{"formula": "rhombohedral CaS2C2O6F6", "sg": "R-3", "case": "-2.4% biaxial strain parallel to (0001)", "xc": "GW (G0W0@HSE06)", "theoretical lowest direct bandgap [eV]": 11.04}
{"formula": "cubic Ca4Ga6O12S", "sg": "I-43m", "xc": "HSE06 hybrid DFT", "theoretical lowest direct bandgap [eV]": 4.215, "optical transition energy (median) [eV]": 10.25}
{"formula": "monoclinic GaAl4BP6", "sg": "Cm", "case": "uniaxial [010] strain of +3%", "xc": "HSE06 hybrid DFT", "theoretical lowest direct bandgap [eV]": 1.786, "hole effective mass mh* harmonically averaged over directions [mₑ]": 0.380}
{"formula": "rhombohedral LaHgSbS", "sg": "R-3m", "case": "-2.4% biaxial strain parallel to (0001)", "xc": "HSE06 hybrid DFT", "theoretical lowest direct bandgap [eV]": 0.239}
{"formula": "triclinic Cu2ZnGeS3Te", "sg": "P1", "case": "under an applied pressure of 4 GPa", "xc": "r2SCAN meta-GGA", "theoretical lowest direct bandgap [eV]": 0.366}
{"formula": "triclinic Li4AlGa3O8", "sg": "P1", "xc": "r²SCAN+rVV10", "theoretical lowest direct bandgap [eV]": 4.276}
{"formula": "orthorhombic HfO2", "sg": "Pbcn", "case": "uniaxial [001] strain of -0.75%", "xc": "DFT (PBEsol)", "theoretical lowest direct bandgap [eV]": 4.782, "experimental value": "unstrained HfO2 (monoclinic, P21/c): smallest direct gap = 5.61 eV (powder, 300 K, diffuse reflectance)"}
{"formula": "Sn3Si3N8", "sg": "C2", "case": "+1% uniaxial strain along [001]", "xc": "HSE06 hybrid DFT", "theoretical lowest direct bandgap [eV]": 2.958, "strain energy [meV atom⁻¹]": 0.630, "tension-positive uniaxial stress [GPa]": 1.717}
{"formula": "hexagonal SrCuAs", "sg": "P63/mmc", "xc": "HLE17", "theoretical lowest direct bandgap [eV]": 0.525}
{"formula": "tetragonal ZnCdTe2", "sg": "P-4m2", "xc": "Hartree-Fock", "theoretical lowest direct bandgap [eV]": 7.659}
{"formula": "monoclinic C2H4P4", "sg": "Cc", "xc": "HSEsol", "theoretical lowest direct bandgap [eV]": 3.051, "hole effective mass mh* harmonically averaged over directions [mₑ]": 1.315}
{"formula": "PbMgSn3Se2Te3", "sg": "Amm2", "case": "+1% biaxial strain in the (001) plane, other dimensions held", "xc": "HSE06 hybrid DFT", "theoretical lowest direct bandgap [eV]": 0.674}
{"formula": "rhombohedral LiIrSn2O6", "sg": "R3", "xc": "r2SCAN meta-GGA", "theoretical lowest direct bandgap [eV]": 0.777}
{"formula": "rhombohedral Ga2S3", "sg": "R-3m", "case": "under an applied pressure of 6 GPa", "xc": "M08-SO", "theoretical lowest direct bandgap [eV]": 3.632, "experimental value": "Ga2S3 (Cc) at ambient pressure: band gap = 2.8 eV"}
{"formula": "tetragonal Cu2ZnSnS4", "sg": "I-4", "xc": "HSE06 hybrid DFT", "theoretical lowest direct bandgap [eV]": 1.484}
{"formula": "CClN", "sg": "I4mm", "case": "at 6 GPa", "xc": "HSE06+D3", "theoretical lowest direct bandgap [eV]": 5.660}
{"formula": "rhombohedral Ba2BiTaO6", "case": "uniaxial [11-20] strain of -2.4%", "xc": "GW (G0W0@PBE)", "remark": "doubtful: the cells may differ in a second way, such as a distortion that only some of them made, so their differences needn't come from the stated change", "theoretical lowest direct bandgap [eV]": 3.349, "experimental value": "Ba2BiTaO6 (R-3): band gap = 3.2 eV (film, 40 nm, optical absorption)"}
{"formula": "monoclinic C8H4N2", "sg": "P21/c", "case": "under an applied pressure of 4.5 GPa", "xc": "SCAN0", "theoretical lowest direct bandgap [eV]": 4.541}
{"formula": "trigonal Zr3Pt2NiGe3", "sg": "P3m1", "case": "+1% biaxial strain parallel to (11-20)", "xc": "r²SCAN-L", "theoretical lowest direct bandgap [eV]": 1.349}
{"formula": "triclinic C18H16Cl2N4Pd", "sg": "P-1", "case": "under an applied pressure of 1.5 GPa", "xc": "r2SCAN meta-GGA", "theoretical lowest direct bandgap [eV]": 2.833}
{"formula": "Ca3HfGeO7", "sg": "I4mm", "xc": "r2SCAN meta-GGA", "theoretical lowest direct bandgap [eV]": 4.064}
{"formula": "triclinic NaAgI6", "sg": "P-1", "case": "+1.5% biaxial strain parallel to (001)", "xc": "LC-ωPBE", "remark": "doubtful: it relaxed to a cell whose proportions differ from the given one's by over 8%", "theoretical lowest direct bandgap [eV]": 5.468, "strain energy [meV atom⁻¹]": 0.787, "half-trace of the in-plane stress tensor (compression negative) [GPa]": 0.169}
{"formula": "tetragonal Na2SnCl4I2", "sg": "I4/mmm", "xc": "WC", "theoretical lowest direct bandgap [eV]": 1.525}
{"formula": "CO2", "sg": "Pa-3", "case": "at 1 GPa", "xc": "DFT-LDA", "theoretical lowest direct bandgap [eV]": 7.271}
{"formula": "monoclinic InGa6P4Sb3", "sg": "Cm", "case": "uniaxial strain ∥ [010]: +1.5%, transverse dimensions constant", "xc": "HSE06 hybrid DFT", "theoretical lowest direct bandgap [eV]": 0.754, "optical transition energy (median) [eV]": 4.210}
{"formula": "K2HfHF5", "sg": "Amm2", "case": "at 16 GPa", "xc": "HSE06 hybrid DFT", "theoretical lowest direct bandgap [eV]": 7.353, "optical transition energy (median) [eV]": 15.56}
{"formula": "tetragonal LiHg2AlSe4", "sg": "I-42m", "xc": "B3PW91", "theoretical lowest direct bandgap [eV]": 1.901}
{"formula": "tetragonal Ca6SnSiO2", "sg": "P4/mmm", "xc": "LAK", "theoretical lowest direct bandgap [eV]": 0.146}
{"formula": "orthorhombic Ge2N2O", "sg": "Cmc21", "case": "uniaxial strain ∥ [100]: +1.5%, transverse dimensions constant", "xc": "HSE06 hybrid DFT", "theoretical lowest direct bandgap [eV]": 4.423, "strain energy [meV atom⁻¹]": 1.729, "tension-positive uniaxial stress [GPa]": 3.042}
{"formula": "orthorhombic Cl", "sg": "Cmce", "case": "uniaxial [100] strain of +1.5%", "xc": "QSGW", "remark": "doubtful: the cell may not be fully relaxed", "theoretical lowest direct bandgap [eV]": 7.556}
{"formula": "monoclinic CBr2OS", "sg": "P21/c", "case": "at the lattice parameters of CCl2OS", "xc": "DD-r²SCANH+SOC", "theoretical lowest direct bandgap [eV]": 4.265}
{"formula": "CaBiSbB2O7", "sg": "R3", "xc": "HSE06 hybrid DFT", "theoretical lowest direct bandgap [eV]": 3.954, "hole effective mass mh* harmonically averaged over directions [mₑ]": 1.660}